Calculated properties

wurtzite BP, +2% uniaxial deformation along [11$\bar{2}$0] / r2SCANh / calculated minimum direct energy gap 3.250 eV; vs experiment: BP (F-43m): smallest direct gap = 4.25 eV (film, photo- and electroreflectance)
Al$_{2}$Ga$_{3}$AsSb$_{4}$ (Imm2, No. 44) / M06-SX / calculated minimum direct energy gap 1.050 eV
3R-MoSSe (R3m, No. 160) / PBE0 / calculated minimum direct energy gap 2.759 eV
B$_{7}$NAs$_{6}$ (I$\bar{4}$m2, No. 119), lattice parameters set to B$_{7}$NP$_{6}$ values / r²SCAN / calculated minimum direct energy gap 0.178 eV
GeSiO4 (Cmmm), +1% biaxial strain in the (001) plane / HSE / calculated minimum direct energy gap 5.113 eV
Be2HgZnTe4 (P3m1) / B3PW91 / calculated minimum direct energy gap 1.889 eV
AlCuIrNb (F$\bar{4}$3m, No. 216), lattice parameters set to NbCoCuAl values / HSE (remark: doubtful) / calculated minimum direct energy gap 1.499 eV
GaAlSc$_{2}$N$_{4}$ (C2/m, No. 12) / vdW-DF3-opt2 / calculated minimum direct energy gap 1.649 eV
AlScN$_{2}$ (P3m1, No. 156), at a pressure of 5 GPa / PBE0 / calculated minimum direct energy gap 5.248 eV
Ba4CaTe5 (I4/mmm), +2.4% biaxial strain in the (110) plane / HSE / calculated minimum direct energy gap 2.325 eV / E$_{strained}$ − E$_{unstrained}$ 10.91 meV per atom / mean in-plane stress σ$_{∥}$ (positive = tensile) 1.634 GPa
Ga$_{2}$MgSiN$_{4}$ (I$\bar{4}$2m, No. 121), at a pressure of 9 GPa / DD-r2SCANH / calculated minimum direct energy gap 5.522 eV
TaIrSi (F-43m), -2.25% biaxial strain in the (001) plane / DD-r2SCANH / calculated minimum direct energy gap 1.779 eV
H$_{5}$NBr$_{2}$ (Imm2, No. 44), at a pressure of 6 GPa / HSE06+D3 / calculated minimum direct energy gap 6.192 eV
MgZn4SeTe4 (Imm2) / HLE17 / calculated minimum direct energy gap 2.024 eV
GeO$_{2}$ (I4$_{1}$/amd, No. 141) / HSE / calculated minimum direct energy gap 5.102 eV; vs experiment: GeO2 (rutile, P42/mnm): band gap = 4.68 eV (10 K, optical absorption)
Zn$_{2}$CaK$_{2}$Te$_{4}$ (C2/m, No. 12), lattice parameters set to K$_{2}$CaCd$_{2}$Te$_{4}$ values / HSE / calculated minimum direct energy gap 2.152 eV